The (111) surface plane of c-Si (6.3-Å-thick slab passivated with hydrogen) was studied in DFT-PBE, where its theoretical minimum direct band gap equals 1.952 eV. Experiment gives bulk Si (diamond structure, Fd-3m) a smallest direct gap of 3.35 eV (at Gamma point).
The (11-20) surface plane of ScZnAlO4 (R3m) (6.4 Å slab) was studied in DFT-r2SCAN, where its theoretical minimum direct band gap equals 3.820 eV.
The (110) surface of Cs3BrI2 (P4/mmm) (9.4 Å film) was studied in HSE06@PBE, where its theoretical minimum direct band gap equals 4.488 eV.
The (110) surface of BSbO4 (I41/amd) (6.7 Å film) was studied in HSE06@PBE, where its theoretical minimum direct band gap equals 3.291 eV.
The (11-20) surface plane of wurtzite ZnS (P63mc) (5.7 Å slab) was studied in HSE06@PBE, where its theoretical minimum direct band gap equals 3.992 eV. As measured, bulk ZnS (2H, P63mc) has a band gap of 3.91 eV (2 K, gap at Gamma).
The (11-20) surface plane of rhombohedral LiNbO3 (R3c) (10.4 Å slab) was studied in HSE06@PBE, where its theoretical minimum direct band gap equals 5.048 eV. Experiment gives bulk LiNbO3 (R3c) a smallest direct gap of 4.12 eV (optical absorption).
The (001) surface plane of KAgSiO3 (C2/c) (7.5 Å slab) was studied in PBE0@PBE, where its theoretical minimum direct band gap equals 4.689 eV.
Within LDA (VWN), a sheet of Sb4Se3S3 (P2/m) (2 layers) is found to have a theoretical minimum direct band gap of 0.338 eV. In experiments on Sb4Se3S3 (alloy, Pnma), the band gap is 1.33 eV (nanostructure, optical absorption).
The (001) surface plane of rock-salt CsCl (Fm-3m) (3.5 Å slab) was studied in rVV10, where its theoretical minimum direct band gap equals 4.255 eV. Experiment gives bulk CsCl (Pm-3m) a band gap of 8.3 eV.
antifluorite Na2Se was studied in DFT-PBEsol, where its theoretical minimum direct band gap equals 2.012 eV.
Within PBEsol+D3(BJ), the (11-20) surface of InGaAsBi (R3m) (11.0 Å film) is found to have a theoretical minimum direct band gap of 0.315 eV.
Within HSE06@PBE, the (110) surface plane of zinc-blende AlN (15.5 Å slab) is found to have a theoretical minimum direct band gap of 4.279 eV. In experiments on AlN (F-43m), the smallest direct gap is 5.93 eV (film, spectroscopic ellipsometry).
cinnabar HgTe (P3121) was studied in PBE+D3(BJ), where its theoretical minimum direct band gap equals 0.560 eV. In experiments on HgTe (zincblende, F-43m), the band gap is 0.0 eV (298 K, zero-gap, direct).
A sheet of ε-InSe (P-6m2) (3 layers) was studied in PBEsol+D3(BJ), where its theoretical minimum direct band gap equals 0.749 eV. Experiment gives InSe (P-6m2) an optical gap of 1.9 eV (film, 2 layers, 300 K, photoluminescence).
The (010) surface plane of InAl3As4 (Cm) (10.2 Å slab) was studied in HSE06@PBE, where its theoretical minimum direct band gap equals 2.286 eV.
Within rSCAN, the (010) surface plane of Y2O3 (Pbcn) (5.8 Å slab) is found to have a theoretical minimum direct band gap of 3.222 eV. When bulk Y2O3 (Ia-3) is measured, the band gap is 5.6 eV (approximate value).